First-principles data

crystal	space group	functional	result	experimental value
Tl2TeBr6	#87	r²SCAN+rVV10	volume per atom 32 Å³/atom	Tl2TeBr6 (P4/mnc): volume 33.10 Å³/atom (diffraction)
CsAc5Bi4S2	P-3m1	hybrid DFT (HSE06)	calculated band-gap energy 0.3 eV	-